Calculated properties

crystal	space group	method	atomic volume [Å³/atom]	experiment
KAg<sub>2</sub>SbS<sub>4</sub>	I-42m, #121	r2SCAN meta-GGA	25.4	volume = 25.01 Å³/atom (diffraction)